First-principles data

Task: estimate the r²SCAN+rVV10 result for InSb2S4Cl in C2/m, monoclinic.
Answer: cell volume per atom 24.3 Å^3/atom
As measured, InSb2S4Cl (C2/m) has a volume of 24.32 Å³/atom (293 K, diffraction).

Task: estimate the r2SCAN result for the zinc iridium sulfide ZnIr2S4 in Fd-3m, cubic.
Answer: cell volume per atom 17.8 Å^3/atom

Task: estimate the r²SCAN+rVV10 result for SrSbSe2F in P4/nmm, tetragonal.
Answer: cell volume per atom 23.9 Å^3/atom

Q: What does r2SCAN give for the strontium indium tantalum oxide Sr2InTaO6 in Fm-3m, cubic?
A: The cell volume per atom is 13.7 Å^3/atom.
When it is measured, the volume is 13.84 Å³/atom (diffraction).

Q: What does r²SCAN+U give for HgV2(P2O7)2 in P-1, triclinic?
A: The cell volume per atom is 12.4 Å^3/atom.
In the lab, it shows a volume of 12.29 Å³/atom (diffraction).

Task: estimate the r2SCAN result for Li16Nb2ON8 in R-3.
Answer: cell volume per atom 9.5 Å^3/atom

Task: estimate the r2SCAN result for double perovskite Ba2YOsO6.
Answer: cell volume per atom 14.7 Å^3/atom

Q: What does r²SCAN+rVV10 give for Sb10S3 in R-3m, rhombohedral?
A: The cell volume per atom is 28.2 Å^3/atom.

Q: What does r²SCAN+rVV10 give for BiMnSe2I in C2/m, monoclinic?
A: The cell volume per atom is 27.4 Å^3/atom.

Q: What does r²SCAN+U give for FeSiF6 in P-1, triclinic?
A: The cell volume per atom is 11.4 Å^3/atom.

Q: What does r2SCAN give for CaB2S4 in Cccm, orthorhombic?
A: The cell volume per atom is 18.0 Å^3/atom.

Q: What does r²SCAN+rVV10 give for PdSiS3 in C2/m, monoclinic?
A: The cell volume per atom is 20.7 Å^3/atom.

Task: estimate the r2SCAN result for hexagonal LiCdBO3.
Answer: cell volume per atom 10.8 Å^3/atom
In the lab, it shows a volume of 10.88 Å³/atom (diffraction).

Q: What does r2SCAN give for Ag2HgSiO4 in Fmm2, orthorhombic?
A: The cell volume per atom is 14.4 Å^3/atom.

Task: estimate the r²SCAN+rVV10 result for Bi4As2S3 in P-3m1, trigonal.
Answer: cell volume per atom 26.4 Å^3/atom

Task: estimate the r²SCAN+rVV10 result for Ba2SiSe4 in P2_1/m, monoclinic.
Answer: cell volume per atom 30.0 Å^3/atom

Task: estimate the r2SCAN result for ABW-type CsAlSiO4.
Answer: cell volume per atom 16.4 Å^3/atom
Experimentally, it has a volume of 16.22 Å³/atom (diffraction).

Q: What does r2SCAN give for Ca2Al(SO4)2ClF2·4H2O in I4/m?
A: The cell volume per atom is 11.1 Å^3/atom.
Measurements on Ca2Al(SO4)2ClF2·4H2O (I4/m) find a volume of 11.24 Å³/atom (diffraction).

Task: estimate the r²SCAN+rVV10 result for Te2Se in P63mc.
Answer: cell volume per atom 30.5 Å^3/atom

Q: What does r²SCAN+rVV10 give for Ag2SnTe2Se in Cmc2_1, orthorhombic?
A: The cell volume per atom is 31.0 Å^3/atom.

Task: estimate the r²SCAN+rVV10 result for Ag2MgSiTe4 in I-42m.
Answer: cell volume per atom 30.8 Å^3/atom

Task: estimate the r2SCAN result for the thallium vanadium sulfide TlV5S8 in Cm, monoclinic.
Answer: cell volume per atom 18.3 Å^3/atom
Experiment gives TlV5S8 (C2) a volume of 17.02 Å³/atom (diffraction).

Task: estimate the r²SCAN+rVV10 result for Ag2HgGeTe3S in Cm, monoclinic.
Answer: cell volume per atom 29.0 Å^3/atom

Q: What does r2SCAN give for KP4N7 in Pnma, orthorhombic?
A: The cell volume per atom is 11.8 Å^3/atom.